Benchmark for SrCo3(P2O7)2 (P21/c)

### Volume
| source | value | notes |
|---|---|---|
| experiment | 11.52 Å³/atom | 293 K, diffraction |
| r2SCAN+U | 11.63 Å³/atom | calculated |